| Compound | Symmetry | Case | Functional | Computed VBM–CBM gap [eV] | observed |
|---|---|---|---|---|---|
| monoclinic CdP4 | #14 | using the r²SCAN-relaxed structure | r2SCANh | 1.07 | band gap = 0.91 eV |